Simulation summary

Calculations on Mg (Pm-3n) with r2SCAN yield a net magnetic moment of 0.0 μB/atom. Calculations on Rb2TeBr2Cl4 (I4/m) with HSEsol yield a formation energy of -1.3 eV/atom. Calculations on LiTaOF4 (C2/c) with r2SCAN+rVV10 yield a bulk modulus of 46 GPa. Calculations on ZrTiN2Cl2 (Pmm2) with r2SCAN+rVV10 yield a net magnetic moment of 0.0 μB/atom. Calculations on BaAl4Te7 (Pmn21) with DD-r2SCANH with spin-orbit coupling yield an excess of the least direct gap over the band gap by DD-r2SCANH of 0.00 eV. With r2SCAN+U, we obtain for RbCr2F6 (P212121) a density of 3.30 g/cm³. Calculations on Zr5CuSb3 (P63/mcm) with r2SCAN yield a formation energy of -0.8 eV/atom. As measured, SrSiO3 (C2/c) has a volume of 14.87 Å³/atom (293 K, diffraction). Calculations on SrSiO3 (Pm-3m) with r2SCAN yield a volume of 10 Å³/atom. With r2SCAN+U, we obtain for KVMoF6 (Ima2) a density of 3.09 g/cm³ and an energy above competing phases of 44 meV/atom. Calculations on AgSnSbTe3 (Imm2) with r2SCAN+rVV10 yield a bulk modulus of 51 GPa. Calculations on WMoTe4 (P-6m2) with r2SCAN+rVV10 yield a mass that the first step takes up as O2 of 4.0 %. With HSE06+D3, we obtain for NbS2Br2 (C2/m) a net magnetic moment of 0.0 μB/atom. With r2SCAN, we obtain for NbOF3 (I4) a net magnetic moment of 0.0 μB/atom. With r2SCAN+rVV10, we obtain for CsLi4Cl5 (I-4) a calculated least direct gap of 5.96 eV. Calculations on KNi2Te3 (P-3m1) with r2SCAN yield a formation energy of -0.4 eV/atom. As measured, KH2PO4 (Fdd2) has a volume of 11.85 Å³/atom (diffraction). Calculations on orthorhombic KH2PO4 with HSE06 yield a volume of 13 Å³/atom.